Zn3MgO4 (space group Pm, #6) | DFT (PBEsol) | electron effective mass m* 0.20 m0
NiPtTe2 (space group P-3m1, #164), +1.5% uniaxial strain along [1-100] | PET-OMat-S (machine-learned potential) | elastic strain energy 1.062 meV per atom | uniaxial stress σ (positive in tension) 1.064 GPa
MoWHf2N4 (space group C2/m, #12), at 1.5 GPa | r2SCAN meta-GGA | D(E) averaged from about 0.2 eV below to about 0.2 eV above EF 0.236 states/eV per atom
TaGe2 (space group P6222) | DFT (PBEsol) | volume 16 Å³/atom; vs experiment: volume 15.79 Å³/atom (diffraction)
Pt3Ti3Ge2Si (space group I-4m2, #119), +4.5% biaxial strain in the (001) plane | GLLB-SC | hole effective mass mh* harmonically averaged over directions 0.635 m0
FeRhGe (space group P-62m) | SevenNet-l3i5 (machine-learned potential) (remark: without LO-TO splitting) | highest Γ-point phonon frequency 268 cm⁻¹
GeSSe (space group P3m1, #156), +0.5% uniaxial strain along [1-100] | PBE+D3(BJ) | cell parameter a 3.524 Å | cell length c 5.837 Å | theoretical density 4.873 g cm⁻³ | ⟨dNN⟩ 2.480 Å | shortest Ge–X distance (X in the first shell) 2.453 Å | longest Ge bond length in the first coordination shell 2.540 Å; vs experiment: unstrained GeSSe (β): density 3.6 g/cm³ (phase obtained by shock compression)
GeSi5N8 (space group Pm), +2.25% shear strain between [010] and [001] | HSE06@PBE | calculated direct band gap 5.784 eV